First-principles data

According to r²SCAN, GeSi<sub>2</sub> [Imma, #74] (+0.5% uniaxial strain along [010]) has an atomic volume of 21.0 Å3/atom.
At the r²SCAN level, Sc<sub>2</sub>Te [I4/mmm, #139] (-1.5% biaxial strain in the (001) plane) shows an atomic volume of 22.2 Å3/atom.
At the rVV10 level, NbReSe<sub>2</sub>Te<sub>2</sub> [P3m1, #156] shows an atomic volume of 24.7 Å3/atom.
At the GGA-PBEsol level, NaInTe2 [R-3m] shows an atomic volume of 29.7 Å3/atom. Experimentally, NaInTe2 (I4/mcm) has a volume of 31.53 Å³/atom (diffraction).
According to GGA-PBEsol, PbCd<sub>2</sub>SeTe<sub>2</sub> [Cm, #8] (-1.5% uniaxial strain along [010]) has an atomic volume of 35.1 Å3/atom.
According to PET-MAD-S 1.6 (machine-learned potential), BaCa<sub>2</sub>I<sub>6</sub> [P-31m, #162] has an atomic volume of 46.0 Å3/atom.
According to HSE06, Ba<sub>2</sub>O<sub>2</sub>Te [C2/m, #12] has an atomic volume of 26.2 Å3/atom.
At the r²SCAN level, Co2AlSi [Fm-3m] shows an atomic volume of 10.8 Å3/atom.
At the vdW-DF2 level, NbAl [Fd-3m, #227] shows an atomic volume of 17.6 Å3/atom.
According to r²SCAN, Ra<sub>3</sub>SrO<sub>4</sub> [Cmmm, #65] has an atomic volume of 21.9 Å3/atom.
According to r²SCAN, TaWMo<sub>2</sub>C<sub>4</sub> [Pmm2, #25] has an atomic volume of 10.6 Å3/atom.
At the PET-OMat-S (machine-learned potential) level, BaGaAlSe<sub>4</sub> [P4/nbm, #125] shows an atomic volume of 30.3 Å3/atom.
According to GGA-PBEsol, SrCdCu4O6 [Pmm2] has an atomic volume of 12.4 Å3/atom.
At the HISS+SOC level, phi-AgIn2 [I4/mcm] shows an atomic volume of 22.4 Å3/atom. When it is measured, the volume is 22.17 Å³/atom (diffraction).
At the HSE06+D3(BJ) level, Sb<sub>2</sub>O<sub>3</sub> [P2<sub>1</sub>/c, #14] shows an atomic volume of 16.3 Å3/atom. As measured, Sb2O3 (Fd-3m) has a volume of 17.34 Å³/atom (diffraction).
At the GGA-PBEsol level, RbCdBiI6 [P312] shows an atomic volume of 46.2 Å3/atom.